rutile titania (P42/mnm, No. 136) | r²SCAN (remark: doubtful: it includes the strain energy of another functional's geometry) | E_f -3.33 eV/atom; vs experiment: formation enthalpy -945 kJ/mol, or -3.26 eV/atom (rutile, 298 K)
titanium palladium silicide (TiPdSi2) (Pmc21, No. 26) | GGA-PBE | maximum distance from Si to its first-shell neighbors 2.912 Å
L21 Co2MnSi, on the lattice of MnCo2Ge | WC | theoretical electronic band gap 0.00 eV; vs experiment: unstrained Co2MnSi (full-Heusler, Fm-3m): band gap 0 eV (metallic, no gap)
SnWO5 (Cc), at 6 GPa | GGA-PBEsol | volume per atom 11.4 A^3/atom
O8SeSnTe (P3m1, No. 156) | PBE+D3(BJ) | theoretical smallest direct gap 1.082 eV
TiSiO4 (titanium orthosilicate) (P2, No. 3), -1.5% uniaxial strain along [001] | PBEsol+U | theoretical electronic band gap 4.28 eV
CIn2KSb (P4mm, No. 99) | GGA-PBEsol | theoretical electronic band gap 0.00 eV
B7InN8 (Cmm2, No. 35), at 8 GPa | rev-vdW-DF2 | volume per atom 8.6 A^3/atom
lanthanum yttrium copper antimonide (LaYCu2Sb4) (P4mm, No. 99), +1.2% uniaxial strain along [100] | DFT-LDA | density of states within about 0.2 eV of the Fermi energy 0.314 states/eV per atom | energy difference ΔE with respect to the unstrained lattice 1.016 meV atom⁻¹ | uniaxial stress (tension positive) 1.011 GPa
Ru4Co intermetallic (P-3m1, No. 164) | GGA-PBE | density of states within about 0.2 eV of the Fermi energy 0.932 states/eV per atom | degree of spin polarisation around EF -11.06 % | maximum local spin moment 1.507 μB
Ag2CdPb intermetallic (Pmm2, No. 25) | GGA-PBE (remark: without LO-TO splitting) | highest phonon wavenumber at q = 0 (without LO–TO splitting) 121 cm-1
Hf5S6Se2Te2 (Cm, No. 8), +2% uniaxial strain along [100], other dimensions held | r2SCAN+rVV10 (remark: doubtful: the gap is so narrow that the bands may be crossed or inverted) | theoretical smallest direct gap 0.205 eV
CuSnO2, sheet, +0.75% biaxial strain in its plane | PET-MAD-S 1.6 (machine-learned potential) | energy difference ΔE with respect to the unstrained lattice 1.454 meV atom⁻¹ | average in-plane stress σ2D (+ tensile, − compressive) 0.853 N/m
CLiNS (P63mc, No. 186) | PET-MAD-S 1.6 (machine-learned potential) | B0 17 GPa
cubic aluminum nitride (F-43m, No. 216), at 3 GPa | r²SCAN | ε∞ (isotropic average) 4.235; vs experiment: AlN (zinc blende, F-43m) at ambient pressure: electronic permittivity 4.2
magnesium cadmium tin oxide (MgCdSn2O6) (R3, No. 146), +1% biaxial strain in the (0001) plane | SevenNet-l3i5 (machine-learned potential) | volume per atom 12.7 A^3/atom
Li3VO4 (lithium orthovanadate) (Pnma, No. 62) | r²SCAN | volume per atom 10.7 A^3/atom; vs experiment: Li3VO4 (Pmn21): volume 10.65 Å³/atom (diffraction)
Co2ZnC (Fm-3m) | GGA-PBEsol | mass per unit volume 8.619 g/cm³ | nearest-neighbor distance averaged over all atoms 2.303 Å | unit-cell edge length a 5.319 Å | average distance from the C site to its 8 nearest neighbors 2.303 Å
AuAg7InSb (Pm) | MACE-MPA-0 (machine-learned potential) | E_f 0.02 eV/atom
NbSSe, sheet | GGA-PBE (remark: doubtful) | electron work function 5.86 eV
Sc2Se2Te, sheet, on the lattice of Ga2Se2Te | DFT-LDA | E_vac − E_CBM 4.98 eV
cadmium tin sulfide (CdSnS3) (R3m, No. 160) | DFT-LDA | density of states within about 0.2 eV of the Fermi energy 0.250 states/eV per atom
Cs2GeF6 (Fm-3m) | BLYP | effective mass of electrons 0.65 mₑ
Lu2Se3 (lutetium(III) selenide) (R-3c, No. 167), on the lattice of Lu2S3 | TPSS (remark: doubtful: the result may have an error that comes from the set-up or the analysis) | effective mass of electrons 0.51 mₑ